- SrCrGe3O9 (Cc, monoclinic): DFT (r2SCAN) net spin moment 0.14 μB per atom
- LiMnPO4 (Pnma), -1.5% uniaxial strain along [001]: DFT (r2SCAN) (remark: not the ground state) net spin moment 0.71 μB per atom
- K6IrCrF12 (R-3m, rhombohedral), pressurized to 2 GPa: DFT (PBE) net spin moment 0.15 μB per atom
- B2 MnZn (Pm-3m): RPBE net spin moment 0.00 μB per atom
- Fe3Co4Ni2Si3 (P-3m1, trigonal): DFT (PBE) net spin moment 1.12 μB per atom
- lithium cuprate (Immm, orthorhombic): HSEsol net spin moment 0.20 μB per atom; vs lab value: saturation moment per atom = 0.198 μB (single crystal, in a saturating field, 1.45 K, pulsed-field magnetization to 60 T)
- TiVO3 (R-3, rhombohedral), -1% (11-20) biaxial strain: DFT (PBE) net spin moment 0.00 μB per atom
- V3MoO6 (R3), +2.4% uniaxial strain along [0001]: DFT (PBE) (remark: doubtful) net spin moment 0.31 μB per atom
- rhombohedral bismuth ferrite (R3c, rhombohedral), uniaxial strain ε = +1% along [0001]: DFT (PBEsol) net spin moment 0.00 μB per atom; vs lab value: BiFeO3 (perovskite): saturation moment per atom = 0.01 μB (in a saturating field, 5 K, weak ferromagnetism of canted antiferromagnet, epitaxial film, SQUID magnetometry)
- KCrP2O7 (C2, monoclinic): DFT (PBE) net spin moment 0.27 μB per atom
- Ni6TlIn3 (P6_3/mmc, hexagonal): DFT (PBE) net spin moment 0.00 μB per atom
- Mn6Mg2CN (P4/mmm): TPSS net spin moment 1.28 μB per atom
- Ni2AsI, isolated sheet: DFT (LDA) net spin moment 0.00 μB per atom
- PbBi2RuO6 (R32, rhombohedral), pressurized to 6 GPa: DFT (r2SCAN) net spin moment 0.20 μB per atom
- FeNi4 (C2/m, monoclinic), uniaxial strain ∥ [100]: +1.6%, transverse dimensions constant: DFT (PBE) net spin moment 1.02 μB per atom; vs lab value: unstrained Fe0.2Ni0.8 (alloy, Fm-3m): saturation moment per atom = 1.04 μB
- Y2VAs2O2 (P-6m2, hexagonal), pressurized to 2.5 GPa: optB88-vdW net spin moment 0.29 μB per atom
- FeCoB2 (P2_1/m, monoclinic): DFT (PBEsol) net spin moment 0.25 μB per atom
- Sr2TiMoO6 (I4/m, tetragonal), uniaxial strain ε = -1.5% along [100]: DFT (PBE) (remark: doubtful) net spin moment 0.03 μB per atom
- RuNbO4 (I-4m2, tetragonal): DFT (r2SCAN) (remark: doubtful) net spin moment 0.17 μB per atom
- Ag2CoSn (Fm-3m, cubic): DFT (LDA) net spin moment 0.25 μB per atom
- Mn2FePt3 (Pmmm, orthorhombic): LAK (remark: not the ground state) net spin moment 2.06 μB per atom
- V9CoB6 (I4/m, tetragonal): DFT (PBE) net spin moment 0.07 μB per atom
- EuSnN2 (P3m1, trigonal), -2% (10-10) biaxial strain: DFT (PBE) net spin moment 1.65 μB per atom
- PrHg2 (P6/mmm), +1.2% shear strain between [1-100] and [0001]: DFT (PBE) (remark: not the ground state) net spin moment 0.90 μB per atom